1. cubic PdSnS in P213: HSE06 hybrid DFT magnetization M 0.00 μB/atom
2. triclinic LiMn2(PO4)2·2H2O in P1: r²SCAN+U modulus of elasticity in shear 35 GPa, E-modulus 89 GPa
3. cubic Cu3TiSe4 in P-43m: the RPA on a reaction (on r²SCAN's orbitals) mean discharge potential against lithium with a lower cut-off of 0.05 V from the random-phase approximation (RPA) 1.64 V
4. chalcopyrite CuAlTe2: r²SCAN+rVV10 crystallographic density Dx 5.31 g/cm3, energy relative to the most stable decomposition products -32 meV/atom, cohesive energy Ec 3.62 eV per atom [experimental value: density 5.5 g/cm³ (chalcopyrite)]
5. monoclinic NbV3O8 in Cm: HSE06 hybrid DFT calculated lowest direct bandgap 1.71 eV
6. orthorhombic HIO3 in P212121: r²SCAN+rVV10 bulk elastic modulus 29 GPa
7. triclinic Li8Fe4O11 in P1: PBE0 calculated bandgap energy 2.98 eV
8. MnNiSi2 in P21/m: r2SCAN meta-GGA maximum local magnetic moment 2.39 μB, net magnetization 0.00 T, absolute value of the spin polarization at EF 0.00 %, energy gain of the FM state over the most stable alternative spin configuration -65 meV per magnetic atom
9. YNiSi in Pnma, compare: structure: DFT-LDA V0 (LDA) 16.06 A^3/atom, E_f (LDA) -0.893 eV per atom
10. tetragonal Mg2Pt in I4/mcm: r2SCAN meta-GGA formation energy from the elements -0.74 eV per atom [experimental value: formation enthalpy -195.6 kJ/mol (powder, 298 K, solution calorimetry in tin)]
11. rhombohedral CaPbTe2 in R-3m, (10-14) facet: r²SCAN+rVV10 surface energy γ 0.39 J m-2
12. rhombohedral As2Te2S in R-3m: derived from diffusion Monte Carlo on cohesion (with LDA's fixed nodes) and from the RPA on formation and cohesion (on r²SCAN's orbitals) RPA underestimate of E_coh 0.08 eV per atom
13. monoclinic Hg2CdS3 in Cc, (010) facet: r²SCAN+rVV10 (remark: perhaps lowered by a distortion) surface energy γ 0.45 J m-2
14. tetragonal SnVO4 in I41md: HSE06 hybrid DFT calculated bandgap energy 2.58 eV
15. monoclinic Sr3Ir2O7 in P2/c: HSE06 hybrid DFT calculated bandgap energy 1.34 eV [experimental value: Sr3Ir2O7 (tetragonal Ruddlesden-Popper n=2, Ccce): band gap 0.13 eV (quoted earlier experiment)]
16. Nd2Co3Al9 in Cmcm: r2SCAN meta-GGA modulus of elasticity in shear 78 GPa, E-modulus 191 GPa
17. Cs2LiVO4 in Cmc21: HSE06 hybrid DFT calculated bandgap energy 5.63 eV [experimental value: optical gap 3.7 eV (at an unstated temperature, by diffuse reflectance, on a polycrystalline sample)]
18. tetragonal Ba3Fe2O6 in I4/mmm: r²SCAN+U magnetization M 0.00 μB/atom
19. beta-Na3PS4: r²SCAN+rVV10 crystallographic density Dx 2.29 g/cm3, energy relative to the most stable decomposition products 6 meV/atom, cohesive energy Ec 3.46 eV per atom [experimental value: density 2.2 g/cm³ (cubic, approximate value)]
20. tetragonal MnFeAl in P4/nmm: r²SCAN+DMFT at 600 K with a fixed double counting, paramagnetic band gap of the paramagnetic state from DMFT 0.0 eV, largest DMFT instantaneous local moment m_inst along the spin quantisation axis 2.61 μB, maximum persistent local magnetic moment along one axis in the paramagnetic state (DMFT) 1.64 μB
21. tetragonal Mn2RhPb in I-4m2, (213) facet: DFT (PBEsol) surface energy γ 1.23 J m-2
22. cubic Mn7Co in Im-3m: r2SCAN meta-GGA exothermicity of the N2 uptake reaction 3.10 eV per molecule, gravimetric N2 uptake in the first step 3.9 %
23. MgV4O8 in Imm2: r²SCAN+U volume per atom 11.2 A^3/atom
24. Zr2Fe3Si in P63/mmc, (20-23) surface: r2SCAN meta-GGA surface energy γ 2.43 J m-2
25. ThCr2Si2-type SrCo2Si2 in I4/mmm: DFT (PBEsol) volume per atom 15.9 A^3/atom
26. MgAl2SiN4 in I-42m, (102) surface: r2SCAN meta-GGA surface energy γ 2.41 J m-2
27. monoclinic Zr2S3 in C2/m, (10-1) facet: DFT (PBEsol) workfunction 4.15 eV
28. Ti4PdZn in P4/mmm, (103) surface: r2SCAN meta-GGA workfunction 4.28 eV
29. AgCr5S8 in P21/m: r2SCAN meta-GGA crystallographic density Dx 4.06 g/cm3, energy relative to the most stable decomposition products 22 meV/atom, cohesive energy Ec 4.07 eV per atom
30. C16 Zr2Ni: anisotropic Eliashberg theory in r²SCAN Tc within anisotropic Migdal-Eliashberg theory at the r2SCAN level 4.6 K [experimental value: superconducting temperature 1.52 K]
31. monoclinic Hf4CuSi4 in C2/m, (11-2) facet: r2SCAN meta-GGA surface energy γ 1.82 J m-2
32. monoclinic Mn5(TeO3)4Cl2 in P21/c: r²SCAN+U+rVV10 modulus of elasticity in shear 23 GPa, E-modulus 58 GPa